{"formula": "α-AgGaO2", "sg": "R-3m", "observed": "band gap = 2.38 eV (α, delafossite)", "xc": "r2SCAN0", "calculated Eg [eV]": 3.14}
{"formula": "Li2ZrF6", "sg": "P-31m", "xc": "DFT-PBEsol", "remark": "without LO-TO splitting", "highest optical phonon frequency at Γ [cm^-1]": 571}
{"formula": "B2 LuPd", "observed": "a = 3.415 Å (CsCl type)", "xc": "AM05", "cell parameter a [Å]": 3.396}
{"formula": "rubidium terbium selenide (RbTbSe₂)", "sg": "R3̄m, No. 166", "observed": "a = 4.22, c = 23.631 Å (153 K, diffraction)", "xc": "revTPSS", "cell parameter a [Å]": 4.222, "c [Å]": 23.934}
{"formula": "defect chalcopyrite zinc thiogallate", "case": "based on the r2SCAN crystal structure", "xc": "QSGW", "calculated smallest direct gap [eV]": 4.51}
{"formula": "tetragonal cerium dicarbide", "sg": "I4/mmm, No. 139", "observed": "formation enthalpy = -97.1 kJ/mol, or -0.335 eV/atom (tetragonal, 298 K)", "xc": "revTPSS", "formation energy per atom [eV/atom]": -0.25}
{"formula": "FeB-type titanium monosilicide", "sg": "Pnma, No. 62", "xc": "hybrid DFT (HSE06)", "atomic volume [Å³ per atom]": 14.6}
{"formula": "β-KBiSe₂", "observed": "optical gap = 1.09 eV (at room temperature, by diffuse reflectance, on a powder)", "xc": "DFT-PBE", "calculated Eg [eV]": 1.11}
{"formula": "praseodymium lutetium selenide (PrLuSe₃)", "sg": "Cmcm, No. 63", "observed": "a = 4.005, b = 12.996, c = 9.865 Å (single crystal, 193 K, single-crystal X-ray diffraction, on the paper's own axes)", "xc": "AM05", "cell parameter a [Å]": 3.998, "lattice parameter b [Å]": 12.954, "c [Å]": 9.881}
{"formula": "hexagonal FeGe", "sg": "P6/mmm", "observed": "a = 4.983, c = 4.049 Å (B35 (CoSn-type) kagome, above CDW transition, single crystal, 150 K, synchrotron single-crystal XRD)", "xc": "HSEsol", "cell parameter a [Å]": 5.000, "c [Å]": 4.153}
{"formula": "pseudo-hollandite TlCr₅Se₈", "observed": "volume = 20.76 Å³/atom (diffraction)", "xc": "PBE+D3", "remark": "D3 may have made this false", "atomic volume [Å³ per atom]": 21.0}
{"formula": "intermetallic HfAg", "sg": "P4/nmm, No. 129", "xc": "DFT (r2SCAN)", "formation energy per atom [eV/atom]": -0.12}
{"formula": "pyrite-type SiAs2", "sg": "Pa-3", "observed": "volume = 18.21 Å³/atom (diffraction)", "xc": "hybrid DFT (HSE06)", "atomic volume [Å³ per atom]": 18.2}
{"formula": "Cu3CdTi4O12", "sg": "Im-3", "xc": "DFT-PBEsol", "spin moment per Cu atom [μB]": 0.53}
{"formula": "K3SmAs2S8", "sg": "C2/c", "xc": "r2SCAN+rVV10", "cell parameter a [Å]": 10.365, "lattice parameter b [Å]": 18.595, "c [Å]": 8.753, "∠(a, c) [degrees]": 116.46}
{"formula": "rhombohedral silver tantalate", "sg": "R3c, No. 161", "case": "based on the r2SCAN crystal structure", "xc": "an optimally tuned hybrid with spin-orbit coupling", "calculated Eg [eV]": 4.63}
{"formula": "tetragonal CsAuCl3 perovskite", "sg": "I4/mmm", "case": "on the r2SCAN+rVV10 structure", "xc": "G0W0 from r2SCAN", "calculated Eg [eV]": 1.18}
{"formula": "potassium indium sulfide (KInS₂)", "sg": "C2/c, No. 15", "xc": "rev-vdW-DF2", "formation energy per atom [eV/atom]": -1.00}
{"formula": "pyrite-type nickel diselenide", "sg": "Pa3̄, No. 205", "observed": "formation enthalpy = -108.9 kJ/mol (298 K, quoted from Gmelin's Handbook of Inorganic Chemistry)", "xc": "DFT-PBE", "formation energy per atom [eV/atom]": -0.23}
{"formula": "delafossite copper indium oxide", "observed": "a = 3.292, c = 17.388 Å (delafossite)", "xc": "optB88-vdW", "cell parameter a [Å]": 3.337, "c [Å]": 17.488}
{"formula": "rubidium dihydrogen phosphate", "sg": "I4̄2d, No. 122", "observed": "formation enthalpy = -1569.7 kJ/mol (298 K)", "xc": "r2SCANh", "formation energy per atom [eV/atom]": -1.96}
{"formula": "ZnCr2O4", "sg": "Fd-3m", "xc": "r2SCAN+U", "C33 [GPa]": 280, "C44 [GPa]": 93.2, "C66 [GPa]": 93.2}
{"formula": "hcp gadolinium", "sg": "P6₃/mmc, No. 194", "observed": "ordered moment = 6.44 μB (single crystal, for Gd, local 4f moment by spin density integration, below saturation at unstated measurement temperature, excludes conduction electron polarization, polarized neutron diffraction)", "xc": "DFT-PBEsol", "spin moment per Gd atom [μB]": 7.22}
{"formula": "europium(II) fluoride", "sg": "Fm3̄m, No. 225", "observed": "shear modulus = 30.81 GPa (fluorite, 300 K, Hill average, ultrasonic pulse), Poisson's ratio = 0.294 (fluorite, 300 K, Hill average, ultrasonic pulse), C11 = 107.4 GPa (fluorite, single crystal, 300 K, ultrasonic), C12 = 50.1 GPa (fluorite, single crystal, 77 K, ultrasonic)", "xc": "BLYP", "isotropic modulus of rigidity [GPa]": 28.6, "aggregate Young's modulus [GPa]": 74.5, "Poisson's ratio (polycrystalline average)": 0.303, "C11 [GPa]": 108, "C12 [GPa]": 40.8, "C13 [GPa]": 40.8}
{"formula": "gadolinium scandium sulfide (GdScS₃)", "sg": "Pnma, No. 62", "xc": "hybrid DFT (HSE06)", "remark": "in its own antiferromagnetic order", "total magnetic moment per atom [μB per atom]": 0.00}
{"formula": "NbPt3", "sg": "P21/m", "xc": "DFT-PBEsol", "c [Å]": 9.282, "∠(a, c) [degrees]": 100.69}
{"formula": "powellite (calcium molybdate)", "case": "based on the r2SCAN crystal structure", "observed": "band gap = 3.79 eV (tetragonal scheelite, powder, UV-vis diffuse reflectance)", "xc": "HLE17", "calculated smallest direct gap [eV]": 3.46}
{"formula": "pyrite-type NiS2", "sg": "Pa-3", "observed": "band gap = 0.27 eV (vaesite, 300 K, approximate value)", "xc": "hybrid DFT (HSE06)", "calculated Eg [eV]": 2.30}
{"formula": "strontium tin selenide (SrSn₂Se₄)", "sg": "Fdd2, No. 43", "observed": "volume = 28.99 Å³/atom (293 K, diffraction)", "xc": "optB86b-vdW", "remark": "it relaxed far from the starting structure", "atomic volume [Å³ per atom]": 29.7}
{"formula": "antimony sulfobromide", "sg": "Pnma, No. 62", "case": "using the r2SCAN-rVV10 relaxed structure", "observed": "band gap = 2.22 eV (SbSI type)", "xc": "G0W0 from r2SCAN, plus r2SCAN's shift by spin-orbit coupling", "calculated Eg [eV]": 2.56}
{"formula": "barium iron fluoride (BaFeF₄)", "sg": "Cmc2₁, No. 36", "xc": "revPBE", "formation energy per atom [eV/atom]": -2.81}
{"formula": "epsilon-iron monosilicide", "sg": "P2₁3, No. 198", "observed": "Debye temperature = 690 K (from elastic constants, ultrasonic elastic constants)", "xc": "vdW-DF3-opt2", "longitudinal wave velocity vl [km s⁻¹]": 8.04, "transverse sound speed cT [km s⁻¹]": 4.74, "Debye temperature [K]": 705}